{"formula": "CsCl-type TiOs", "xc": "r²SCAN", "formation energy per atom [eV per atom]": -0.81}
{"formula": "Ca3Ag6Ga5", "sg": "Pmmn", "xc": "r²SCAN", "Drude plasma energy ħΩ_p [eV]": 3.83, "Fermi velocity vF (rms) [×10⁵ m/s]": 5.66, "product of electrical resistivity ρ and carrier mean free path λ [×10⁻¹⁶ Ω m²]": 20.0, "ωp,min [eV]": 3.25, "maximum plasma frequency [eV]": 4.70, "resistivity–mean free path product along the best axis [×10⁻¹⁶ Ω m²]": 13.7}
{"formula": "Mn2HfGe4O12", "sg": "P4/nbm", "xc": "HSE", "maximum magnitude of the atomic-sphere moment μ(Mn) [Bohr magnetons]": 4.23}
{"formula": "Y-Ni-Sn compound YNi₂Sn₂", "sg": "No. 12", "xc": "r²SCAN", "avg. Bader vol. (Y) [Å^3]": 16.8, "avg. Bader vol. (Ni) [Å^3]": 16.0, "avg. Bader vol. (Sn) [Å^3]": 24.1}
{"formula": "orthorhombic lead(II) oxide", "xc": "GW (G0W0 from r2SCAN)", "theoretical VBM–CBM gap [eV]": 3.20, "experiment": "band gap = 2.8 eV (massicot (β), approximate value)"}
{"formula": "praseodymium nickel germanide (PrNiGe)", "sg": "No. 62", "xc": "r²SCAN", "elastic constant C44 [GPa]": 58.7, "elastic constant C55 [GPa]": 46.6, "elastic constant C66 [GPa]": 50.8}
{"formula": "2Ha-tantalum diselenide", "xc": "r2SCAN+rVV10", "Pugh's ductility index (B/G)": 1.56, "longitudinal wave velocity [km/s]": 3.19, "S-wave velocity VS [km/s]": 1.88, "average sound velocity [km/s]": 2.08, "Debye temperature TD [K]": 220, "minimum lattice thermal conductivity [W/(m·K)]": 0.49, "experiment": "Debye temperature = 202 K (2H, calorimetric, specific heat)"}
{"formula": "yttrium protactinium molybdenum oxide (Y₂PaMoO₈)", "sg": "No. 65", "xc": "r²SCAN", "theoretical smallest valence-to-conduction band separation at the same k-point [eV]": 0.92, "theoretical band-gap energy (incl. SOC) [eV]": 0.91}